Calculated properties

crystal, symmetry, case, functional, remark, atomic volume [Å³ per atom], experiment
C₄H₄GaI₃N₂, P1̄, (010)-plane biaxial strain: -2.4%, r2SCAN+D3(BJ), -, 18.8, "unstrained C4H4GaI3N2 (P-1): volume 19.56 Å³/atom (123 K, diffraction)"
Sr2BiTaO6, Fm-3m, -, SCAN, -, 15.3, -
HfMo₃C₂N₂, R3̄m, -, DFT-HSE06, -, 10.5, -
oxygen, P4₂/mnm, under 1.5 GPa pressure, r2SCAN+D3(BJ), doubtful: two programs disagree under rVV10, 14.8, -
Bi4Se7S, Cm, -2.4% uniaxial strain along [010], GFN1-xTB (tight binding), -, 23.0, -
BaPdBiO₆, P312, -, DFT-r2SCAN, -, 16.3, -
HfOSe, P4/nmm, -2.25% biaxial strain in the (110) plane, DFT-r2SCAN, -, 14.2, -
MoAl₁₂, Im3̄, -, PET-OMat-S (machine-learned potential), -, 16.8, -
In3Ga2As5, C2, +2.4% biaxial strain in the (100) plane, PET-OMat-S (machine-learned potential), -, 27.9, -
NiPdSi, P4/nmm, -, MS-PBEl, -, 12.5, -
Be2ZnSSe2, Cmc21, -, DFT-r2SCAN, -, 17.9, -
Co₅CuTi₆, Cmmm, -, DFT-r2SCAN, doubtful, 13.5, -